Computed values

Rb2LaBiSe4 [P2/m] was studied in DD-RSH-CAM, where its calculated band gap equals 2.7 eV.
MgSiO3 (magnesium metasilicate) [P21/m] was studied in DD-RSH-CAM, where its calculated band gap equals 9.6 eV. Experimentally, MgSiO3 (enstatite, Pbca) has a band gap of 8.8 eV (300 K, normal-incidence specular reflectance).
Within GGA-PBEsol, Al3InSc2N6 [Pm] is found to have a calculated band gap of 1.4 eV.
AlPOTe2Se [P1] was studied in DFT-LDA, where its calculated band gap equals 0.8 eV.
Hg4SSe3 [R3m] (on the lattice of Cd4SSe3) was studied in HSEsol, where its calculated band gap equals 0.0 eV.
Within DD-r2SCANH, In3GaP3As [Amm2] (+2% biaxial strain in the (001) plane) is found to have a calculated band gap of 1.1 eV.
Within PBEsol+DMFT, dhcp palladium is found to have a calculated band gap of 0.0 eV. When Pd (Fm-3m) is measured, the band gap is 0 eV (a metal, no gap).
AuAgMg2Ba [I4mm] was studied in HISS+SOC, where its calculated band gap equals 0.0 eV.
Within PBEsol+D3(BJ), Ag2GeS2Te [Cmc21] is found to have a calculated band gap of 0.4 eV.
Within HSE, RhMoW6 [Cmmm] is found to have a calculated band gap of 0.0 eV.
BiMg2AsO6 [Cmcm] was studied in GGA-PBEsol, where its calculated band gap equals 3.4 eV.
ordered PbSe0.5Te0.5 [R-3m] was studied in WC, where its calculated band gap equals 0.4 eV. Measurements on PbSe0.5Te0.5 (alloy, Fm-3m) find a band gap of 0.3 eV (300 K, optical gap).
Within r2SCAN+D3(BJ), ordered YBr2I0.5Cl0.5 [Cm] is found to have a calculated band gap of 3.8 eV.
TiSi3C4 [Cm] was studied in PBEsol+DMFT, where its calculated band gap equals 1.4 eV.
PbZrCa2O6 [R3] was studied in GGA-PBEsol, where its calculated band gap equals 2.5 eV.
Within HSEsol, Al2CuAg [I-4m2] is found to have a calculated band gap of 0.0 eV.
Ti2NbAl5 [Pmmm] was studied in SCAN, where its calculated band gap equals 0.0 eV.
Within HSE, ScC2 [P6/mmm] (on the lattice of ScB2) is found to have a calculated band gap of 0.0 eV.
Within HSE, In4BiSb3 [I4mm] (at 0.5 GPa) is found to have a calculated band gap of 0.0 eV.
K2ZnPbO4 [P2/m] was studied in HISS+SOC, where its calculated band gap equals 3.6 eV.
SnAgPdBaGe [Imm2] was studied in MS-PBEl, where its calculated band gap equals 0.0 eV.
GaTlCl3F3 [P1] was studied in r2SCAN+D3(BJ)-ATM, where its calculated band gap equals 1.6 eV.
SnVHf [I4/mmm] was studied in AM05, where its calculated band gap equals 0.0 eV.
Ti2Ba3O7 [Fmm2] was studied in RS-DDH+SOC, where its calculated band gap equals 4.3 eV.
PbCdF6 [R-3] was studied in QSGW, where its calculated band gap equals 7.4 eV.
Within HSE, ordered Mg0.4Cd0.6Se0.6Te0.4 [R3m] (-3.6% uniaxial strain along [0001]) is found to have a calculated band gap of 1.4 eV.
Within DFT-LDA, MoZrN2 [Amm2] is found to have a calculated band gap of 0.0 eV.
MoRe2S4SeTe [Cm] was studied in r2SCANh, where its calculated band gap equals 0.7 eV.
Within evGW0@PBEsol, PdMgF6 [Fm-3m] is found to have a calculated band gap of 6.0 eV.
Mg2CdO3 [P4/nmm] (on the lattice of Mg2ZnO3) was studied in HSE, where its calculated band gap equals 2.6 eV.
Within TASK, AuCsBr6 [R-3] is found to have a calculated band gap of 0.9 eV.
InNaSe2 [P-3m1] was studied in DSH, where its calculated band gap equals 2.3 eV.